With DFT (PBEsol), we obtain for a sheet of VSe2 (vanadium(IV) selenide) (strained +1% along both in-plane axes) (remark: not the ground state) a mean density of states in a window of roughly ±0.2 eV centred on EF of 0.653 states/eV per atom, a spin polarisation near the Fermi level of -11.66 %, a largest on-site spin moment of 0.381 Bohr magnetons, a strain energy of 1.650 meV atom⁻¹ and a mean in-plane stress (σxx + σyy)/2 (negative in compression) of 0.876 N/m.
With GW (G0W0 from PBE), we obtain for ordered RuGe0.25Si0.75 (space group R3) (biaxially strained by +2% in the (0001) plane) (remark: doubtful: the step to a band edge, which was taken from another method's bands, may not hold here) a calculated lowest direct bandgap of 0.359 eV.
Calculations on InAl5Sb6 (space group P31m) (+2.4% biaxial strain in the (10-10) plane) with DFT (PBE) yield an effective mass of electrons of 0.05 m0.
Calculations on ordered In0.25Ga0.25Al0.5Sb (space group Pmm2) with GW (G0W0 from PBE) yield a calculated lowest direct bandgap of 1.117 eV.
With DFT (r2SCAN), we obtain for KBiF4 (space group Cmmm) (remark: doubtful) an effective mass of electrons of 1.11 m0.
Calculations on ordered CdSn0.5Si0.5O3 (space group R3) with DFT (PBEsol) yield a volume of 11.7 A^3/atom.
With DFT (LDA), we obtain for ordered Sc0.25Ga0.5Al0.25N (space group P-42m) (at p = 16 GPa) an average high-frequency dielectric constant of 5.824.
Calculations on NbTe2 (niobium(IV) telluride) (space group R3m) with PET-OMat-S (machine-learned potential) (remark: doubtful: it includes the strain energy of another functional's geometry) yield a ΔHf of -0.44 eV atom⁻¹.
Calculations on ordered GeHf0.5Zr0.5O3 (space group I4mm) (at p = 6 GPa) with PET-MAD-S 1.6 (machine-learned potential) yield a volume of 13.3 A^3/atom.
Calculations on a sheet of WSSe (strained +1.5% along both in-plane axes) with Stillinger-Weber (force field) yield a min. optical phonon freq. at Γ (imag. as negative) of 200.9 cm^-1.
Calculations on Ba4PbSn5O15 (space group P4/mmm) (biaxially strained by -2% in the (001) plane) with DFT (PBE) yield a (001) out-of-plane strain of 1.334 %.
With HSE06@PBE, we obtain for ordered AlSe0.5S0.5 (space group Pmn21) (uniaxial [100] strain of +1.6%, laterally clamped) a calculated lowest direct bandgap of 2.421 eV.
With mBJ, we obtain for tetragonal lead(II) titanate (biaxially strained by -1.6% in the (110) plane) a calculated band gap of 2.18 eV.
With AM05, we obtain for cubic cesium hexaiodozirconate (biaxially strained by +1.6% in the (001) plane) a calculated band gap of 1.67 eV.
With DFT (PBE), we obtain for Na2YAuCl6 (space group Fm-3m) a mass density of 3.005 g/cm3, a mean nearest-neighbor separation of 2.854 Å, a lattice constant a of 10.64 Å and a mean distance between the sodium site and the 12 closest atoms of 3.761 Å.
Calculations on NaMgSb (space group P4/nmm) (biaxially strained by -1.2% in the (001) plane) with DFT (PBE) yield a volume of 27.4 A^3/atom. When unstrained NaMgSb (P4/nmm) is measured, the volume is 27.57 Å³/atom (diffraction).
Calculations on MgMnS2 (space group C2/m) with DFT (LDA) yield a magnetic moment of 0.00 μB per atom.
With DFT (PBEsol), we obtain for ordered Na2AuSb0.5As0.5 (space group Amm2) (biaxially strained by -1.5% in the (100) plane) (remark: doubtful: the gap is so narrow that the bands may be inverted) an orientationally averaged effective hole mass (harmonic average) of 0.248 m0.
With PBE+U, we obtain for RbZnNiF6 (space group Imma) a magnetic moment of 0.00 μB per atom.
Calculations on a sheet of Bi (elemental bismuth) with DFT (r2SCAN) yield an average two-dimensional elastic modulus E2D of 23.95 N/m.
Calculations on ordered CoNiGe0.5Si1.5 (space group Pm) (uniaxially strained by +2% along [001]) with DFT (PBEsol) yield a volume of 12.0 A^3/atom.
Calculations on ordered In0.5Ga0.5P0.5As0.5 (space group P-4m2) (biaxially strained by +0.75% in the (001) plane) with PBE0@PBE yield a calculated lowest direct bandgap of 1.798 eV.
With PBE+D3(BJ), we obtain for ZrSnSe4 (space group C2/m) (uniaxially strained by -1% along [001]) a volume of 25.0 A^3/atom.
Calculations on ordered Na0.5Li0.5NbS3 (space group R3) with DFT (PBEsol) yield a calculated band gap of 0.66 eV.